Computed values

PBE+U run on FeSrBaF6 (space group Aea2) finished: magnetization M = 0.4 Bohr magnetons per atom
PBE run on Cr2Cs6O5 (space group Cm), under uniaxial strain of +0.5% in the [100] direction finished: magnetization M = 0.3 Bohr magnetons per atom
r2SCAN run on Y2AlCoO6 (space group P-6m2), on the lattice of Y2MnCoO6 finished: magnetization M = 0.4 Bohr magnetons per atom
r2SCAN run on NiPdCoMn (space group Pmmm), biaxially strained by -2% in the (100) plane finished: magnetization M = 1.7 Bohr magnetons per atom
PBE run on CuCr2S4 (space group P2/m) finished: magnetization M = 0.7 Bohr magnetons per atom; vs lab value: CuCr2S4 (spinel, Fd-3m): saturation moment per atom = 0.71 μB
r2SCAN run on CrMoSb4 (space group P2/m), biaxially strained by -1.5% in the (001) plane finished: magnetization M = 0.0 Bohr magnetons per atom
r2SCAN run on Al2IrCo (space group P4/mmm) finished: magnetization M = 0.1 Bohr magnetons per atom
LDA run on awaruite (FeNi3) finished: magnetization M = 1.1 Bohr magnetons per atom; vs lab value: saturation moment per atom = 1.183 μB (magnetic induction)
SCAN run on VWS4 (space group P-6m2), biaxially strained by -2% in the (0001) plane finished: magnetization M = 0.2 Bohr magnetons per atom
r2SCAN run on AgCuCr2Se4 (space group Cm) finished: magnetization M = 0.8 Bohr magnetons per atom
PBE+U run on Mn3V3Li4O12 (space group F222) finished: magnetization M = 0.7 Bohr magnetons per atom
TPSS run on PdMn (space group P-6m2) (remark: not the ground state) finished: magnetization M = 2.2 Bohr magnetons per atom